Calculated properties

Task: estimate the PET-OMat-S (machine-learned potential) result for B₂NP in P3m1.
Answer: elastic constant C44 162.8 GPa

Task: estimate the r²SCAN+rVV10 result for HfReS2Se2 in P3m1 (+3% biaxial strain in the (0001) plane).
Answer: density of states within about 0.2 eV of the Fermi level 0.461 states/eV per atom

Q: What does HSE06@PBE give for In2GaAlS6 in R3?
A: The theoretical smallest direct gap is 2.035 eV.

Task: estimate the r2SCAN result for HfNbN₂ in P-6m2 (on the lattice of HfZrN2).
Answer: density of states within about 0.2 eV of the Fermi level 0.471 states/eV per atom

Q: What does HSE06 give for a sheet of AlGa2Sb3Se9?
A: The theoretical band gap is 1.02 eV.

Q: What does PBE+U give for MgFeF₄ in Cmmm (-2.25% uniaxial strain along [001], other dimensions held)?
A: The net moment is 0.67 μB/atom.

Q: What does SevenNet-0 (machine-learned potential) give for cubic Ti₂C?
A: The volume is 13.4 Å³/atom.

Task: estimate the optB88-vdW result for HfZrCl8 in P-1 (-3.6% biaxial strain in the (100) plane, other dimensions held).
Answer: theoretical smallest direct gap 3.362 eV

Q: What does SCAN give for FeWSn₂ in P2₁ (+2.4% biaxial strain in the (010) plane)?
A: The net moment is 0.63 μB/atom.

Task: estimate the HSEsol result for HfPtSe₄ in C2/m.
Answer: theoretical smallest direct gap 1.127 eV

Task: estimate the r2SCAN result for Ti2SiGe in Pmmm.
Answer: density of states within about 0.2 eV of the Fermi level 0.539 states/eV per atom and mean Fermi velocity 3.963 10⁵ m/s

Q: What does PBEsol give for Ti₃CoSi₃Ge in Pm?
A: The density of states within about 0.2 eV of the Fermi level is 0.613 states/eV per atom.

Task: estimate the PET-OMAD-S (machine-learned potential) result for PbGeSSe in Pmc21 (-1% biaxial strain in the (010) plane).
Answer: volume 23.5 Å³/atom

Q: What does PBE give for MgZn in P-6m2?
A: The volume is 18.5 Å³/atom.

Task: estimate the PBEsol result for Hf₅AlSiC₃ in R3m (-1% biaxial strain in the (0001) plane).
Answer: lattice constant a 3.225 Å, lattice constant c 49.51 Å, density 10.99 g/cm³, mean distance to the nearest neighbour 2.367 Å, shortest distance from Al to its first shell of neighbours 2.981 Å and longest distance from Al to its first shell of neighbours 3.225 Å

Task: estimate the PET-OMat-S (machine-learned potential) result for MgCd₃Zn₃Se₇ in R3m.
Answer: elastic constant C44 16.54 GPa, Poisson's ratio (Hill average) 0.323, longitudinal speed of sound in a polycrystal 3.863 km/s, transverse speed of sound in a polycrystal 1.977 km/s and elastic Debye temperature 220.5 K

Task: estimate the r2SCAN result for ScTaO₄ in P-4m2.
Answer: theoretical band gap 2.99 eV

Task: estimate the PBE result for Y₂LuScO₆ in P3m1 (P3m1 order with 30% unlike pairs).
Answer: volume 12.9 Å³/atom

Task: estimate the optB88-vdW result for a two-dimensional structure of Pb₃Ge₅S₃Se₅ (on the lattice of Sn3Ge5S3Se5).
Answer: hole mass (harmonic mean over directions) 0.319 m_e

Task: estimate the PBE result for a two-dimensional structure of VSnS₄ (+2% uniaxial strain in its plane, at right angles to a shortest lattice vector).
Answer: density of states within about 0.2 eV of the Fermi level 0.439 states/eV per atom, spin polarisation near the Fermi level 59.61 % and largest spin moment on one atom 0.728 μB

Task: estimate the PBE result for WVO4 in Cmmm.
Answer: density of states within about 0.2 eV of the Fermi level 0.442 states/eV per atom, spin polarisation near the Fermi level 58.89 % and largest spin moment on one atom 1.674 μB

Task: estimate the MACE-MPA-0+D3(BJ) (machine-learned potential) result for baddeleyite-type HfO₂.
Answer: elastic Debye temperature 438.7 K
Experiment gives HfO2 (P21/c) a Debye temperature of 484 K (polycrystal, from elastic constants, from sonic-resonance elastic moduli).

Q: What does PBE give for ordered Hf₀.₂₅Ti₀.₇₅O₂ in P2?
A: The lowest optical phonon at the zone centre (negative if imaginary) is 106.1 cm⁻¹, the mean electronic relative permittivity is 6.593 and the long-wavelength refractive index (mean over directions) is 2.568.

Q: What does MACE-MPA-0 (machine-learned potential) give for ScAlAs₂ in Pnma?
A: The energy of formation is -0.70 eV/atom.